Computed values

Q: What does AM05 give for Sn<sub>4</sub>CdSe<sub>2</sub>Te<sub>3</sub> in R3m, #160 (remark: doubtful: it includes the strain energy of another functional's geometry)?
A: The formation energy is -0.35 eV/atom.

Q: What does SevenNet-l3i5 (machine-learned potential) give for RbUO<sub>3</sub> in Pm-3m, #221?
A: The formation energy is -2.89 eV/atom.
In the lab, RbUO3 (Pm-3m) shows a formation enthalpy of -1521 kJ/mol (298.15 K, solution calorimetry).

Q: What does r2SCAN give for In4NP2As in Pm?
A: The formation energy is -0.21 eV/atom.

Q: What does r2SCAN give for cubic NaTaO<sub>3</sub> in Pm-3m, #221 (remark: doubtful: it includes the strain energy of another functional's geometry)?
A: The formation energy is -2.91 eV/atom.
Experiment gives NaTaO3 (orthorhombic perovskite, Pnma) a formation enthalpy of -1378 kJ/mol, or -2.856 eV/atom (powder, 298 K, oxide melt solution calorimetry with thermochemical cycle).

Q: What does GAM give for SrPbF<sub>6</sub> in R-3, #148?
A: The formation energy is -2.76 eV/atom.

Task: estimate the MS2 result for AgCuIn<sub>2</sub>Te<sub>4</sub> in I-42m, #121 (remark: doubtful: it includes the strain energy of another functional's geometry).
Answer: formation energy -0.23 eV/atom

Task: estimate the PBEsol result for PdAg<sub>2</sub>CuSn<sub>2</sub> in Immm, #71.
Answer: formation energy -0.12 eV/atom

Task: estimate the PET-OMat-S (machine-learned potential) result for cubic Laves phase ZrFe<sub>2</sub>.
Answer: formation energy -0.29 eV/atom
In experiments on it, the formation enthalpy is -75 kJ/mol.

Q: What does RPA@r2SCAN give for VWSiC<sub>3</sub> in P3m1, #156?
A: The formation energy is 0.26 eV/atom.

Task: estimate the PBEsol result for TiAl2 in Cmmm.
Answer: formation energy -0.44 eV/atom

Q: What does HSE06 give for Zr<sub>3</sub>Se in Cmcm, #63?
A: The formation energy is -0.82 eV/atom.

Task: estimate the PBEsol result for PbVF<sub>6</sub> in R-3m, #166.
Answer: formation energy -2.61 eV/atom

Q: What does r2SCAN+rVV10 give for Ca<sub>3</sub>V<sub>2</sub>O<sub>7</sub> in I4/mmm, #139 (remark: doubtful: it includes the strain energy of another functional's geometry)?
A: The formation energy is -3.11 eV/atom.

Q: What does r2SCAN+rVV10 give for Cu2PtNiAl4 in Imma?
A: The formation energy is -0.55 eV/atom.

Task: estimate the r2SCAN result for Ag2CdGeSSe3 in P1.
Answer: formation energy -0.38 eV/atom

Task: estimate the r2SCAN result for Pt<sub>2</sub>Ni<sub>2</sub>GeSi in P4mm, #99.
Answer: formation energy -0.51 eV/atom

Q: What does PET-OMat-S (machine-learned potential) give for CoNiGe<sub>2</sub> in P2<sub>1</sub>/m, #11?
A: The formation energy is -0.16 eV/atom.

Q: What does HSE06 give for Ti<sub>3</sub>Ru in Pm-3n, #223 (remark: doubtful: it includes the strain energy of another functional's geometry)?
A: The formation energy is -0.26 eV/atom.

Q: What does r2SCAN+D3(BJ) give for TiPtTe<sub>4</sub> in P2/m, #10?
A: The formation energy is -0.53 eV/atom.

Task: estimate the r2SCAN result for CrPt9Cu2 in P4/mmm (remark: doubtful).
Answer: formation energy -0.20 eV/atom

Task: estimate the PBEsol result for CsTlTcFCl<sub>5</sub> in P4mm, #99.
Answer: formation energy -1.28 eV/atom

Q: What does optB88-vdW give for SnInO<sub>4</sub> in I-4m2, #119?
A: The formation energy is -1.31 eV/atom.

Q: What does r2SCAN give for AlNi<sub>6</sub>Ga in P4/mmm, #123?
A: The formation energy is -0.35 eV/atom.

Task: estimate the r2SCAN result for LuHgSn2 in P4/nmm.
Answer: formation energy -0.33 eV/atom